When hexagonal HfTi3 in P6/mmm (NM calculation) is calculated with r2SCAN+rVV10, the volume is 18.3 Å³/atom.

When rock salt ZnO is calculated with r2SCAN+rVV10, the bulk modulus is 199 GPa. In the lab, ZnO (Fm-3m) shows a bulk modulus of 194 GPa (powder, 300 K, high-pressure X-ray diffraction).

When jadeite (NaAlSi2O6) is calculated with r2SCAN+rVV10, the density is 3.37 g/cm³, the energy above competing phases is -29 meV/atom and the cohesive energy is 6.22 eV/atom. In experiments on NaAlSi2O6 (C2/c), the density is 3.34 g/cm³ (jadeite, specific gravity).

We ran DD-RSH-CAM with spin-orbit coupling on tetragonal KAgSe in P4/nmm and found that its calculated excess of the least direct gap over the band gap by DD-RSH-CAM is 0.00 eV.

When CeNi2Ga in Pnma is calculated with r2SCAN+rVV10, the density is 8.44 g/cm³, the energy above competing phases is 46 meV/atom, the cohesive energy is 4.77 eV/atom and the states at Fermi level is 0.66 per eV per atom.

When monoclinic Y2Co2Ge2C in C2/m is calculated with r2SCAN, the density is 6.70 g/cm³, the energy above competing phases is -28 meV/atom, the cohesive energy is 5.35 eV/atom and the states at Fermi level is 0.48 per eV per atom.

When a monoclinic Ca2MgCu2(100) slab in C2/c is calculated with r2SCAN, the work function is 3.18 eV.

We ran r2SCAN on a triclinic Cd3(BO3)2(011) slab in P-1 (remark: with the H2O split) and found that its adsorption energy of H2O on a metal or metalloid ion is -1.21 eV and its adsorption energy of CO on a metal or metalloid ion less that of H2O is 0.92 eV.

We ran r2SCAN on an orthorhombic NdMg2Ga4(013) slab in Immm and found that its surface energy is 0.85 J/m2.

We ran G0W0@r2SCAN on Cd4BeTe5 in R3m and found that its calculated band gap by G0W0 is 2.01 eV.

We ran r2SCAN on Zr2SbP in P63/mmc and found that its shear modulus is 72 GPa and its Young's modulus is 181 GPa.

When triclinic In28Ga3AsO48 in P-1 is calculated with HSEsol, the density is 7.14 g/cm³ and the energy above competing phases is 34 meV/atom.

We ran r2SCAN on rhombohedral ZnHfO3 in R-3 and found that its formation energy is -2.82 eV/atom.

When MgGa2SnAs4 in I-42m is calculated with r2SCAN+rVV10, the density is 4.87 g/cm³, the energy above competing phases is 24 meV/atom and the cohesive energy is 3.35 eV/atom.

When Ni at an interstitial site in monoclinic Sb2AsS2 in C2/m is calculated with the study of a defect (r2SCAN+rVV10, against HSE06's band edges), the defect's formation energy in mid-gap, under the growth that favours it is 1.25 eV and the interstitial's formation energy in mid-gap, from its element is 0.47 eV.

We ran r2SCAN+rVV10 on orthorhombic Cu8Cd3PdSn4Te8Se8 in Imm2 and found that its volume is 26.4 Å³/atom.

When H at an interstitial site in cubic Mg16CdAl12 in I-43m is calculated with r2SCAN, the binding energy of one added H atom is -0.32 eV, the volume that one added H atom takes up is 1.9 Å³ and the change of the cell's net moment with one H atom added is 0.00 μB.

When a rhombohedral Ta8Rh(01-12) slab in R-3 is calculated with r2SCAN, the work function is 4.00 eV.

When Pd3Tl in Pm-3m is calculated with r2SCAN, the net magnetic moment is 0.00 μB/atom.

When the (211) surface of Y3InN in Pm-3m is calculated with r2SCAN+rVV10, the surface energy is 1.62 J/m2.

We ran r2SCAN on orthorhombic Ca3SnSe4 in Cmmm and found that its net magnetic moment is 0.00 μB/atom.

When rhombohedral CaGa2Sb2 in R-3m is calculated with r2SCAN, the density is 5.04 g/cm³, the energy above competing phases is 15 meV/atom, the cohesive energy is 3.13 eV/atom and the states at Fermi level is 0.04 per eV per atom.

When a tetragonal TaMoB(112) slab in P4/mbm is calculated with r2SCAN, the work function is 3.61 eV.

We ran RPA, on RPBE's structures on a monoclinic Y2Zr3Si4(100) slab in P21/c and found that its adsorption energy of CO in the RPA is -1.52 eV.